formula, symmetry, case, theory, remark, result, lab value
La2C2N4BrCl, Pm, 1/1 SL, PBEsol, -, hole mass (harmonic mean over directions) 5.034 m_e, -
NbScN2, R3m, -, PET-MAD-S 1.6 (machine-learned potential), -, energy of formation -1.8 eV per atom, -
Hf3Au, P4/mmm, -, WC, doubtful: it includes the strain energy of another functional's geometry, energy of formation -0.3 eV per atom, -
NbTi, Pmmn, -, r2SCAN, -, volume 18 Å³ per atom, -
Cr2NbTaC2, P3m1, -, r2SCAN, -, volume 12 Å³ per atom, -
PbAt2, -, "2D sheet, double layer, interlayer rotation 180°, At at the Pb top site", rVV10, -, binding energy of the two layers 0.278 J/m², -
Mn2WCrTi2, P4mm, 1/1 SL, r2SCAN, -, density of states within about 0.4 eV of the Fermi level 0.550 states/eV per atom, -
TaLiO2, P63/mmc, -, r2SCAN, -, hole mass (harmonic mean over directions) 0.666 m_e, -
Ni2In-type AlZr2, -, -, LDA, -, volume 19 Å³ per atom, -
Bi2SnAl2, I4/mmm, -, HSE06, -, theoretical band gap 0.0 eV, -
CdI2-type tin diselenide, -, -, rVV10, doubtful: it relaxed to a cell whose proportions differ from the given one's by over 8%, volume 27 Å³ per atom, volume = 25.73 Å³/atom (diffraction)
Pt3Ni3Cu2Rh2Ta2, R3m, 2/2 SL, PBEsol, -, density of states within about 0.4 eV of the Fermi level 0.946 states/eV per atom, -
A15 PdV3, Pm-3n, -, r2SCAN, -, energy of formation -0.1 eV per atom, -
Cu3Au-type Ni3Pt, -, -, HSE06, -, density of states within about 0.4 eV of the Fermi level 0.480 states/eV per atom; spin polarisation near the Fermi level -51.43 %; largest spin moment on one atom 0.942 μB, -
LaYIr2AlGa2, Cm, 2 + 2 superlattice, PBEsol, -, energy of formation -0.8 eV per atom, -
BiSbNb2O8, Cm, 1 + 1 superlattice, r2SCAN, -, median energy of the optical transitions 6.136 eV, -
zinc metastannate, -, "2D sheet, bilayer, parallel stacking, O above subsurface O", HSE12s, -, theoretical smallest direct gap 0.414 eV, -
CoRu, Pmma, -, PET-OMat-S (machine-learned potential), -, energy of formation 0.1 eV per atom, -
MoAsP, Pmc21, 1/1 SL, OFR2, doubtful: it includes the strain energy of another functional's geometry, energy of formation -0.4 eV per atom, -
ZrSc3, P21/m, -, r2SCAN, -, lattice constant a 7.702 Å; lattice constant b 3.295 Å; lattice constant c 7.754 Å; density 3.838 g/cm³; mean distance to the nearest neighbour 3.169 Å; β of the conventional cell 96.09 °, -
YSeS, Pmmm, 1/1 SL, revTPSS, -, onset of strong absorption (10 per μm) 2.794 eV; reflectance at 589 nm 26.87 %; refractive index at 589 nm 3.127; extinction coefficient at 589 nm 0.266; refractive index at 193 nm 1.996; extinction coefficient at 193 nm 1.973, -
SnIn2LiSr, I4mm, -, r2SCAN, -, theoretical band gap 0.0 eV, -
Ni2GaSiGe2, P1, -, LDA, -, density of states within about 0.4 eV of the Fermi level 0.267 states/eV per atom, -
CdMnCs2Br6, P-3m1, 1/1 SL, DD-r2SCANH, -, largest spin moment on one atom 4.713 μB, -
PbAg2Se3, Cmc21, -, MACE-MPA-0 (machine-learned potential), -, energy of formation -0.1 eV per atom, -
RbTlF2, Amm2, 1 + 1 superlattice, HSE06, -, theoretical band gap 4.0 eV, -
NbSeS, R-3m, 2/2 SL, rev-vdW-DF2, -, density of states within about 0.4 eV of the Fermi level 0.539 states/eV per atom, -
GaAl2Mn, P63/mmc, -, PET-OMat-S (machine-learned potential), -, volume 15 Å³ per atom, -
NbZrBa2O6, P4/mmm, 1/1 SL, r2SCAN, -, volume 14 Å³ per atom, -
ZnPbSeTe, -, "2D sheet, double layer, interlayer rotation 180°, Se at the Zn top site", LDA, doubtful, ionization potential 5.6 eV, -
Cu2C2N2SeS, Pm, 1/1 SL, LDA, -, mean electron mass 0.46 electron masses, -
orthorhombic SiS2, Ibam, -, HSE06+D3, -, theoretical band gap 4.0 eV, -